DFT results

chalcopyrite CdGeAs2 in I-42d, S substituting for As, 1 in 16
functional: hybrid DFT (HSE06)
calculated largest spacing between adjacent energy levels near the Fermi level: 0.306 eV
calculated E_gap (HOMO-LUMO): 0.000 eV
experiment: undoped CdGeAs2 (I-42d): band gap = 0.53 eV